Simulation summary

At the GGA-PBE level, TbSc2NiC4 in C2/m, monoclinic shows an enthalpy of formation of -0.34 eV atom⁻¹.
According to revPBE, CaNi2Si in P63/mmc, hexagonal has a near-Fermi-level density of states (DOS, window half-width ≈ 0.2 eV) of 0.559 states/eV per atom.
In experiments on unstrained LaPt5 (P6/mmm), the volume is 18.42 Å³/atom (diffraction). At the PET-OMAD-S (machine-learned potential) level, LaPt5 in P6/mmm, hexagonal (-0.8% uniaxial strain along [1-100]) shows an average volume per atom of 18.4 Å³ per atom.
According to GGA-PBE, PbSi6C7 in R3m, rhombohedral has a D_calc of 4.731 g/cm3, a nearest-neighbor distance averaged over all atoms of 1.909 Å, a cell length a of 3.181 Å, a lattice constant c of 55.23 Å and a Pb-site bond length averaged over the 4 nearest neighbours of 2.179 Å.
According to PET-OMat-S (machine-learned potential), wurtzite indium monoantimonide (+1.5% shear strain between [0001] and [11-20]) has a lowest zone-centre optic mode frequency (negative when imaginary) of 30.09 cm-1.
According to DFT-LDA, GaAl2N3 in Immm, orthorhombic has an average volume per atom of 8.5 Å³ per atom.
At the GGA-PBEsol level, chalcopyrite MgSiP2 in I-42d (remark: without LO-TO splitting) shows a top zone-centre optical mode of 480 cm-1.
According to GGA-PBEsol, LiNiO2 (lithium nickel dioxide) in P4/mmm, tetragonal (on the lattice of LiTiO2) (remark: doubtful) has a net magnetization of 0.11 μ_B/atom.
At the PBE+D3(BJ) level, Sb2As2Se3Te3 in Pm (+2.4% uniaxial strain along [100]) (remark: doubtful: the gap is so narrow that the bands may be crossed or inverted) shows a calculated lowest direct band-gap energy E_dir of 0.340 eV.
At the HSE level, LiMnF3 in R-3c, rhombohedral (remark: not the ground state) shows a calculated band gap of 4.46 eV.
According to DFT-LDA, W2SSeTe2 in P3m1, trigonal (+1.5% biaxial strain in the (0001) plane) (remark: doubtful: the gap is so narrow that the bands may be inverted) has a hole effective mass mh* harmonically averaged over directions of 0.705 m₀.
At the GGA-PBE level, Si4Ge3Sn in Pm, monoclinic (-0.75% biaxial strain in the (100) plane) shows a calculated band gap of 0.00 eV.
According to GGA-PBE, PbGaAlTe4 in I222 has an enthalpy of formation of -0.37 eV atom⁻¹.
According to GGA-PBEsol, Al3N2P in P3m1, trigonal has a ρλ perpendicular to the c-axis of 27.36 10⁻¹⁶ Ω m², a νH of 0.297, an empirical-model Hv of 9.284 GPa, a longitudinal sound velocity vl (polycrystalline) of 8.509 km/s, a transverse sound velocity vt of the polycrystalline aggregate of 4.574 km/s and an elastic Debye temperature θD of 643.7 K.
At the PET-MAD-S 1.6 (machine-learned potential) level, magnesite (magnesium carbonate) in R-3c, rhombohedral shows a lowest zone-centre optic mode frequency (negative when imaginary) of 211.9 cm-1.
According to PET-OMat-S (machine-learned potential), TiWNiCu in P4mm, tetragonal has an enthalpy of formation of 0.01 eV atom⁻¹.